Calculated properties

crystal & symmetry & system & functional & remark & result & expt. \\
\hline
AlGaNb$_6$ & Pm-3, No. 200 & - & DFT (r2SCAN) & - & unit-cell parameter a 5.168 Å & - \\
B$_2$Co$_2$Pr & I4/mmm, No. 139 & - & PET-OMat-S (machine-learned potential) & - & atomic volume 13 Å³ per atom & - \\
Al$_3$As$_2$GaSb$_2$ & Cm, No. 8 & - & MS2 & doubtful & CBM effective mass 0.14 mₑ & - \\
CoFe$_2$NiPt$_2$ & P4mm, No. 99 & - & DFT (PBEsol) & - & net magnetic moment μ 1.5 μB/atom & - \\
In3AlP2As2 & Cmm2 & - & DFT (r2SCAN) & - & unit-cell parameter a 8.315 Å; lattice constant b 8.345 Å; lattice constant c 5.894 Å & - \\
Fe$_2$MnNi & P4mm, No. 99 & - & DFT (r2SCAN) & doubtful: it includes the strain energy of another functional's geometry & formation energy per atom 0.2 eV per atom & - \\
GaIn$_3$P$_2$Sb$_2$(11-20) surface & R3m, No. 160 & thickness t = 10.8 Å & DFT-LDA & doubtful: it includes the strain energy of another functional's geometry & surface energy 0.6 J m-2 & - \\
PdRuF6 & R-3 & (10-10) surface, 7.2 Å film & optB88-vdW & doubtful & work function Φ 6.2 eV & - \\
HfIr2In & I4/mmm & neutral Hf vacancy, 32-atom cell & DFT (r2SCAN) & - & average outward movement of the atoms coordinating the defect site -0.028 Å; largest host-atom relaxation distance 0.180 Å & - \\
Ni4GeSi3 & Cmc21 & Al substituting for Si (next to 6 Ni and 2 Si), 16.7% Al & DFT (PBEsol) & - & electronic DOS in a window of about ±0.4 eV centered on the Fermi energy 0.270 states/eV per atom & - \\
CdHg$_3$Se$_3$Te & R3m, No. 160 & neutral V$_{Cd}$ defect, 32-atom cell, μ$_i$ = μ$_i$(pure element) & DFT (r2SCAN) & doubtful & formation energy E$_f$ 2.7 eV & - \\
Na$_2$CN$_2$ (sodium carbodiimide) & C2/m, No. 12 & (010) surface, thickness t = 4.9 Å & hybrid DFT (HSE06) & - & IP 5.0 eV & - \\
Ba2LaCu5S6 & C2/m & Sb substituting for S (3-fold site), 1 in 12 & DFT (r2SCAN) & - & unit-cell parameter a 13.82 Å; lattice constant b 4.122 Å; lattice constant c 10.42 Å; ⟨d$_{NN}$⟩ (dopant site, 3-fold coordination) 2.567 Å; atomic volume change ΔΩ/Ω$_0$ 1.579 % & - \\
AsGa$_3$InSb$_3$ & Cm, No. 8 & neutral V$_{Ga}$ defect (next to 3 As, 1 Ga, 1 In and 1 Sb), 32-site supercell & hybrid DFT (HSE06) & - & electronic DOS in a window of about ±0.4 eV centered on the Fermi energy 0.328 states/eV per atom & - \\
HfSe$_6$TaTi & P3m1, No. 156 & neutral H$_{i}$ defect, 36-site supercell & r2SCAN+D3(BJ) & - & electronic DOS in a window of about ±0.4 eV centered on the Fermi energy 0.383 states/eV per atom & - \\
wurtzite boron monophosphide & - & Pt$_{B}$ defect, 1 in every 36 substituted & r2SCAN+D3(BJ)-ATM & doubtful & substitutional energy 3.4 eV & - \\
HgIn4P4S & R3m & (11-20) surface, 6.2 Å film & HLE17 & - & theoretical lowest direct bandgap 1.619 eV & - \\
Br$_6$Cs$_2$Mn & Fm-3m, No. 225 & - & r2SCAN+rVV10 & - & CBM effective mass 0.78 mₑ & - \\
Au$_2$Nb & P6/mmm, No. 191 & Mg$_{Au}$ defect, 1 in every 18 substituted & PET-OMat-S (machine-learned potential) & - & substitutional energy -0.1 eV & - \\
GeRh$_2$Zn & P4/mmm, No. 123 & Co$_{Rh}$ defect, 1 in every 16 substituted & hybrid DFT (HSE06) & - & electronic DOS in a window of about ±0.4 eV centered on the Fermi energy 0.302 states/eV per atom & - \\
RhNi2Zn3 & P4/mmm & - & DFT (r2SCAN) & - & unit-cell parameter a 2.923 Å; lattice constant c 8.533 Å & - \\
GeSi$_7$Sn$_4$ & Cm, No. 8 & - & DFT (r2SCAN) & - & electronic DOS in a window of about ±0.4 eV centered on the Fermi energy 0.059 states/eV per atom & - \\
Hf5S8Se2 & P3m1 & P substituting for S (site 6 of 8), 1 in 24 & HSE06+D3(BJ) & doubtful & theoretical maximum bandgap in the neighbourhood of the Fermi energy 0.766 eV & undoped HfS1.6Se0.4 (alloy, P-3m1): band gap 1.73 eV (300 K, optical absorption edge) \\
AlRhU & P-62m, No. 189 & - & DFT (PBEsol) & - & electronic DOS in a window of about ±0.4 eV centered on the Fermi energy 1.721 states/eV per atom; degree of spin polarisation around E$_F$ 51.52 %; maximum local spin moment 1.564 μB & ordered moment 0.94 μB (ZrNiAl type, for U, polarized neutron diffraction) \\